Computed values

At the r2SCAN level, CuPd (No. 12) (with the lattice vectors of PdAu) (remark: without LO-TO splitting) shows a highest Γ-point phonon frequency of 128 cm^-1.

According to rVV10, Pt3SSe2Te3 (P3m1) (remark: without LO-TO splitting) has a highest Γ-point phonon frequency of 255 cm^-1.

According to HSE06, AuIr3 (No. 166) (remark: without LO-TO splitting) has a highest Γ-point phonon frequency of 206 cm^-1.

According to PBEsol, Pd2PtAl (P4/mmm) (remark: without LO-TO splitting) has a highest Γ-point phonon frequency of 337 cm^-1.

According to PBEsol, L12 SnPt3 (biaxially strained by -0.5% in the (111) plane) (remark: without LO-TO splitting) has a highest Γ-point phonon frequency of 179 cm^-1.

At the rev-vdW-DF2 level, AsSCl (No. 186) (remark: without LO-TO splitting) shows a highest Γ-point phonon frequency of 344 cm^-1.

At the MACE-MPA-0 (machine-learned potential) level, MgScTiCSn (No. 47) (under uniaxial strain of +0.75% in the [010] direction) (remark: without LO-TO splitting) shows a highest Γ-point phonon frequency of 435 cm^-1.

At the HSE06 level, Y2SiS (No. 166) (remark: without LO-TO splitting) shows a highest Γ-point phonon frequency of 333 cm^-1.

According to PET-OMAD-S (machine-learned potential), Ga2In2PAs3 (No. 160) (biaxially strained by +2% in the (10-10) plane) (remark: without LO-TO splitting) has a highest Γ-point phonon frequency of 306 cm^-1.

At the LDA level, Rh2SrP2 (No. 139) (with the lattice vectors of BaRh2P2) (remark: without LO-TO splitting) shows a highest Γ-point phonon frequency of 375 cm^-1.

According to rVV10, TiZrTe4 (No. 12) (3 GPa) (remark: without LO-TO splitting) has a highest Γ-point phonon frequency of 247 cm^-1.

At the MACE-MPA-0+D3(BJ) (machine-learned potential) level, HgBa2O2Cl2 (No. 12) (remark: without LO-TO splitting) shows a highest Γ-point phonon frequency of 561 cm^-1.

At the PBEsol level, Hf2C (Fd-3m) (remark: without LO-TO splitting) shows a highest Γ-point phonon frequency of 679 cm^-1.

At the HSE06 level, Tl3H2Br (No. 71) (1.5 GPa) (remark: without LO-TO splitting) shows a highest Γ-point phonon frequency of 684 cm^-1.

According to MACE-MPA-0 (machine-learned potential), AlMg2LiO4 (No. 121) (remark: without LO-TO splitting) has a highest Γ-point phonon frequency of 661 cm^-1.

According to HISS, BN (No. 216) (remark: without LO-TO splitting) has a highest Γ-point phonon frequency of 1113 cm^-1. As measured, it has a highest zone-centre phonon of 1056 cm⁻¹ (zinc blende (cubic), Raman scattering).

At the PBEsol level, CsRbGeBr4 (I4mm) (-1% biaxial strain in the (110) plane) (remark: without LO-TO splitting) shows a highest Γ-point phonon frequency of 134 cm^-1.

At the PET-OMat-S (machine-learned potential) level, Fe2TlNaTe4 (No. 5) (remark: doubtful: it relaxed to a cell whose proportions differ from the given one's by over 8%; without LO-TO splitting) shows a highest Γ-point phonon frequency of 247 cm^-1.

According to PBEsol, RuSn2 (I4/mcm) (+2% biaxial strain in the (110) plane) (remark: without LO-TO splitting) has a highest Γ-point phonon frequency of 221 cm^-1.

At the HSE06 level, InCuPd2 (No. 123) (remark: without LO-TO splitting) shows a highest Γ-point phonon frequency of 199 cm^-1.

According to LDA, SiGe4C (P3m1) (+1.5% uniaxial strain along [1-100]) (remark: without LO-TO splitting) has a highest Γ-point phonon frequency of 652 cm^-1.

At the r2SCAN level, Co2NiGe2 (R3m) (+0.8% uniaxial strain along [11-20]) (remark: without LO-TO splitting) shows a highest Γ-point phonon frequency of 279 cm^-1.

At the r2SCAN level, Sr3In2SnGe (Imm2) (remark: without LO-TO splitting) shows a highest Γ-point phonon frequency of 195 cm^-1.

At the r2SCAN level, Mg4P2O (No. 139) (remark: without LO-TO splitting) shows a highest Γ-point phonon frequency of 579 cm^-1.